Formula; Space group; Case; Theory; Result; experiment
Cd2WNbN4; P-6m2; -; r2SCAN; "volumetric mass density 9.902 g/cm^3; mean nearest-neighbor separation 2.212 Å; cell parameter a 3.040 Å; lattice constant c 11.68 Å; average nearest-neighbor distance at the 6-coordinate Nb site 2.160 Å"; -
Ga3AlBN5; R3m; -; r2SCAN; "volumetric mass density 5.192 g/cm^3; mean nearest-neighbor separation 1.814 Å; cell parameter a 3.062 Å; lattice constant c 37.47 Å; average distance from the N site to the atoms in its nearest-neighbour shell 1.875 Å"; -
Al5Pt4Mn; P4/mmm; -; PBEsol; "volumetric mass density 11.55 g/cm^3; mean nearest-neighbor separation 2.633 Å; cell parameter a 2.847 Å; lattice constant c 17.21 Å; average nearest-neighbor distance at the 12-coordinate Al site 2.715 Å"; -
TaRu4; I4/m; -; r2SCAN; "volumetric mass density 13.42 g/cm^3; mean nearest-neighbor separation 2.631 Å; cell parameter a 6.137 Å; lattice constant c 3.844 Å; average nearest-neighbor distance at the 12-coordinate Ru site 2.731 Å"; -
BeCd2SSe2; Imm2; -; PBEsol; "volumetric mass density 5.129 g/cm^3; mean nearest-neighbor separation 2.404 Å; cell parameter a 3.911 Å; unit-cell parameter b 3.972 Å; lattice constant c 17.67 Å; average nearest-neighbor distance at the 4-coordinate Cd site 2.582 Å"; -
Rh7Ag; Fm-3m; -1.2% biaxial strain in the (001) plane; r2SCAN; "volumetric mass density 12.32 g/cm^3; mean nearest-neighbor separation 2.679 Å; shortest bond length from Rh to its first coordination sphere 2.679 Å; distance from rhodium to the furthest atom in its first coordination sphere 2.714 Å; lattice strain Δd/d_0 of the (001) planes 1.322 %"; -
Ga6O; R-3m; -; r2SCAN; "volumetric mass density 5.049 g/cm^3; mean nearest-neighbor separation 2.100 Å; cell parameter a 7.335 Å; lattice constant c 18.39 Å; average distance from the Ga site to the atoms in its nearest-neighbour shell 2.479 Å"; -
C3H9Br2ISe; C2/c; -; PBEsol; "volumetric mass density 2.697 g/cm^3; mean nearest-neighbor separation 1.451 Å; cell parameter a 15.04 Å; unit-cell parameter b 9.970 Å; lattice constant c 14.93 Å; conventional-cell β 115.3 deg"; -
BaMgZnGa2; F222; -; r2SCAN; "volumetric mass density 5.145 g/cm^3; mean nearest-neighbor separation 2.824 Å; cell parameter a 6.501 Å; unit-cell parameter b 11.17 Å; lattice constant c 19.54 Å"; -
HgGeTeO6; P312; -; r2SCAN; "volumetric mass density 7.371 g/cm^3; mean nearest-neighbor separation 1.961 Å; cell parameter a 5.084 Å; lattice constant c 5.000 Å; average nearest-neighbor distance at the 6-coordinate Hg site 2.393 Å"; -
BaPb2; P-3m1; -; r2SCAN; "volumetric mass density 8.035 g/cm^3; mean nearest-neighbor separation 3.250 Å; cell parameter a 4.929 Å; lattice constant c 5.418 Å; average nearest-neighbor distance at the 3-coordinate Pb site 3.112 Å"; -
Mg4PdCu3; P4/mmm; -; r2SCAN; "volumetric mass density 5.335 g/cm^3; mean nearest-neighbor separation 2.709 Å; cell parameter a 4.438 Å; lattice constant c 6.231 Å; average nearest-neighbor distance at the 8-coordinate Pd site 2.715 Å"; -
HfSnSe4; C2/m; -; r2SCAN+D3(BJ); "volumetric mass density 6.474 g/cm^3; mean nearest-neighbor separation 2.677 Å; cell parameter a 12.71 Å; unit-cell parameter b 3.773 Å; lattice constant c 6.639 Å; conventional-cell β 98.75 deg"; -
LaZnGa; P63mc; -; PBEsol; "volumetric mass density 6.821 g/cm^3; mean nearest-neighbor separation 2.793 Å; cell parameter a 4.512 Å; lattice constant c 7.568 Å; average nearest-neighbor distance at the 3-coordinate Ga site 2.646 Å"; -
Cu3BiTe4; P-43m; -; r2SCAN; "volumetric mass density 6.585 g/cm^3; mean nearest-neighbor separation 2.617 Å; cell parameter a 6.122 Å; average nearest-neighbor distance at the 3-coordinate Te site 2.572 Å"; -
gallium antimonate; C2/m; -; r2SCAN; "volumetric mass density 5.681 g/cm^3; mean nearest-neighbor separation 1.903 Å; cell parameter a 12.42 Å; unit-cell parameter b 3.869 Å; lattice constant c 6.508 Å; conventional-cell β 107.2 deg"; GaSbO4 (tetragonal, P42/mnm): density = 6.54 g/cm³ (powder, experimental density)
CdGa4Sb4Se; Cm; -; HSE06; "volumetric mass density 5.493 g/cm^3; mean nearest-neighbor separation 2.617 Å; cell parameter a 7.514 Å; unit-cell parameter b 4.336 Å; lattice constant c 17.94 Å; conventional-cell β 98.04 deg"; -
gillespite-type SrCrSi4O10; -; -; PBEsol; "volumetric mass density 3.157 g/cm^3; mean nearest-neighbor separation 1.690 Å; cell parameter a 7.441 Å; lattice constant c 15.65 Å; average nearest-neighbor distance at the 4-coordinate Sr site 2.507 Å"; a = 7.456, c = 15.541 Å (diffraction)
Hf6NiBi2; P-62m; -; r2SCAN; "volumetric mass density 13.40 g/cm^3; mean nearest-neighbor separation 2.828 Å; cell parameter a 7.772 Å; lattice constant c 3.666 Å; average nearest-neighbor distance at the 6-coordinate Ni site 2.586 Å"; -
Sr4MgZn3Ge4; Pmm2; -; r2SCAN; "volumetric mass density 4.735 g/cm^3; mean nearest-neighbor separation 2.800 Å"; -
Ba2SrCl6; P-62m; -; r2SCAN; "volumetric mass density 3.807 g/cm^3; mean nearest-neighbor separation 3.107 Å; cell parameter a 8.036 Å; lattice constant c 4.485 Å; average distance from the Cl site to the atoms in its nearest-neighbour shell 3.430 Å"; -
Hg4Cd3Se2Te5; R3m; -; r2SCAN; "volumetric mass density 6.823 g/cm^3; mean nearest-neighbor separation 2.768 Å; cell parameter a 4.570 Å; lattice constant c 78.14 Å; average nearest-neighbor distance at the 4-coordinate Cd site 2.789 Å"; -
YCu2Sb; P63/mmc; -; r2SCAN; "volumetric mass density 7.484 g/cm^3; mean nearest-neighbor separation 2.674 Å; cell parameter a 4.405 Å; lattice constant c 8.921 Å; average nearest-neighbor distance at the 11-coordinate Cu site 2.904 Å"; -
YSi2; Fm-3m; -; r2SCAN; "volumetric mass density 3.347 g/cm^3; mean nearest-neighbor separation 2.859 Å; cell parameter a 6.603 Å; minimum pair distance r_min around Y sites 2.859 Å"; YSi2 (phase not stated): density = 4.39 g/cm³